Ni2TlS2 in I4/mmm, (101) surface, 10.7 Å film / PBEsol / work function Φ 4.87 eV
W4Se7S, Sb_W (next to 6 Se) in a sheet, 8.33% Sb / PBE (remark: doubtful) / work function Φ 4.90 eV
WTiC2 in R-3m, (10-10) surface, 4.4 Å film / PBEsol / work function Φ 4.34 eV
Heusler TiCo2Sn in #225, (110) surface, 6.4 Å film / PBEsol / work function Φ 4.41 eV
TiNbSi4 in Amm2, (010) surface, 3.5 Å film / PBE / work function Φ 4.82 eV
delafossite PdCoO2 in #166, (10-10) surface, 4.1 Å film / r2SCAN / work function Φ 5.82 eV; vs measured: PdCoO2 (R-3m): work function = 7.8 eV (single crystal, (0001) face, scanning tunnelling microscopy)
RuGe in #221, (110) surface, 12.7 Å film / r²SCAN+rVV10 / work function Φ 4.86 eV
TiNiGe2 in #31, (100) surface, 3.9 Å film / PBEsol / work function Φ 4.54 eV
LiFe2ZnAs2 in Pmma, (110) surface, 5.8 Å film / PBEsol (remark: doubtful) / work function Φ 4.54 eV
Ti2GeSi3 in #5, (100) surface, 8.4 Å film / LDA / work function Φ 4.45 eV
Co2CuAl in #15, (001) surface, 8.3 Å film / optB86b-vdW / work function Φ 4.88 eV
IrNiSi2, (010)-oriented film, about 12 Å thick (on the ordered crystal's own axes) / r²SCAN+rVV10 / work function Φ 4.80 eV
hcp La in #194, (0001) surface, 14.9 Å film / r2SCAN / work function Φ 3.19 eV; vs measured: La (α, hexagonal, P63/mmc): work function = 3.5 eV
HfTi in #5, (100) surface, 10.5 Å film / PBEsol / work function Φ 3.77 eV
ScSb, (001)-oriented film, about 12 Å thick, with Y for the outermost Sc / PW91 / work function Φ 4.14 eV
NbP in #109, (110) surface, 12.9 Å film / PBEsol / work function Φ 3.98 eV
Zr2Sn2S4Te3Se, isolated sheet / HSE03 (remark: doubtful: this k-mesh is coarse for a metal) / work function Φ 5.52 eV
PtNiSi in #216, (110) surface, 5.8 Å film / LDA / work function Φ 5.03 eV
tetragonal WSi2, (110) surface, 11.4 Å film / PBE / work function Φ 4.29 eV; vs measured: WSi2 (I4/mmm): work function = 4.62 eV
orthorhombic NiGe in #62, (001) surface, 8.6 Å film / BLYP / work function Φ 4.05 eV
Ge2Si in #139, isolated sheet, 2 layers / r2SCAN / work function Φ 4.71 eV
V2AlC MAX phase, (10-10) surface, 10.1 Å film / r2SCAN / work function Φ 3.90 eV
rhombohedral ZnIn2S4 in #160, isolated sheet, 2 layers / r²SCAN+D3(BJ) (remark: doubtful) / work function Φ 7.14 eV
ZrSi2, (110)-oriented film, about 7 Å thick, with Ti for the outermost Zr / PBEsol / work function Φ 3.64 eV